tetragonal PbSnSi₁₄ in No. 111 (in the unit cell of SnGeSi₁₄) was studied in PBE0, where its theoretical band-gap energy equals 1.04 eV.

Within PBEsol, ferroelectric NbLiO₃ is found to have a theoretical band-gap energy of 3.47 eV. Experiment gives it a band gap of 4.2 eV (trigonal, single crystal).

An atomically thin sheet of ZrMnPTe₂ was studied in LDA, where its theoretical band-gap energy equals 0.00 eV.

Within HSE06, a sheet of GeBiSbTe4 is found to have a theoretical band-gap energy of 0.74 eV.

Within PBEsol, L21 SnFeRu₂ (ε_biax = +2.4% in the (001) plane) is found to have a theoretical band-gap energy of 0.00 eV.

Within r2SCAN, fct PtCo (pressure: 4.5 GPa) is found to have a theoretical band-gap energy of 0.00 eV. In the lab, PtCo (phase not stated) at ambient pressure shows a band gap of 0 eV (metallic, no gap).

Si6GeC5 in P31m (+3% uniaxial strain along [11-20], other dimensions held) was studied in r2SCAN, where its theoretical band-gap energy equals 1.53 eV.

Within HSE06@PBE, gray selenium (Se) (ε_biax = -1% in the (0001) plane) is found to have a theoretical band-gap energy of 0.91 eV. In experiments on unstrained Se (grey (trigonal), P3121), the band gap is 1.8 eV.

Within PBE+D3(BJ), α-TiNBr (ε_biax = +1.5% in the (001) plane) is found to have a theoretical band-gap energy of 0.52 eV.

Pt2Co2GeSi3 in Pm was studied in optB86b-vdW, where its theoretical band-gap energy equals 0.00 eV.

Sn2GeSiO8 in I-4 was studied in PBE0@PBE, where its theoretical band-gap energy equals 4.09 eV.

Within PBE0, Sc4InN5 in Immm (+1.2% uniaxial strain along [001]) is found to have a theoretical band-gap energy of 2.31 eV.

A sheet of LaOBiS2 was studied in LDA, where its theoretical band-gap energy equals 0.83 eV.

tetragonal ordered Ge₀.₅Sn₀.₅S in No. 99 (pressure: 2 GPa) was studied in PBE (remark: doubtful: the gap is so narrow that the bands may be crossed or inverted), where its theoretical band-gap energy equals 0.07 eV.

Within rSCAN, antiperovskite Co₃ZnC (spin-unpolarized) is found to have a theoretical band-gap energy of 0.00 eV.

KAg2PS4 in I-42m (+3% biaxial strain in the (100) plane) was studied in GW (G₀W₀@PBE), where its theoretical band-gap energy equals 2.34 eV. Experiment gives unstrained KAg2PS4 (I-42m) an optical gap of 2.92 eV (at an unstated temperature, from a Tauc plot).